First-principles data

compound  space group  system  theory  atomic volume [Å³ per atom]  experiment
hexagonal barium dihydride  P-62m  -  PET-OMat-S (machine-learned potential)  18.6  BaH2 (Pnma): volume = 18.54 Å³/atom (diffraction)
rhombohedral PbFe2SnO6  R3  -2.4% [0001] uniaxial strain  PET-OMat-S (machine-learned potential)  12.4  -